First-principles data

* tetragonal SrZrO$_3$ (I4/mcm): r2SCAN meta-GGA V/N 14 Å³/atom [lab value: SrZrO3 (Pnma): volume = 13.79 Å³/atom (diffraction)]
* Y$_4$GeBiTe$_2$ (P2/m): r2SCAN+SOC V/N 29 Å³/atom
* WReS$_4$ (Pmmn): vdW-DF3-opt2 V/N 18 Å³/atom
* LaRhGeO (P4/nmm): r2SCAN meta-GGA V/N 18 Å³/atom
* TiSe$_2$ (Pca2$_1$): SevenNet-l3i5+D3(BJ) (machine-learned potential) V/N 20 Å³/atom [lab value: TiSe2 (P-3m1): volume = 21.80 Å³/atom (diffraction)]
* CoPd$_3$ (I4/mmm): MACE-MPA-0 (machine-learned potential) V/N 15 Å³/atom
* CaV2O5 (Cmcm): HSE06 hybrid DFT V/N 14 Å³/atom
* La2Ni3PtSi2Ge2 (I212121): r2SCAN meta-GGA V/N 17 Å³/atom
* Pb$_4$Hg$_4$Se$_7$S (P3m1): PET-MAD-S 1.6 (machine-learned potential) V/N 30 Å³/atom
* Y$_6$AsN$_2$S$_2$ (C2/m): DFT (PBEsol) V/N 20 Å³/atom
* Li2IrI2Br4 (C2/m): rVV10 V/N 27 Å³/atom
* ScAlO$_3$ perovskite (Pnma): HSE06 hybrid DFT V/N 9 Å³/atom [lab value: volume = 9.30 Å³/atom (diffraction)]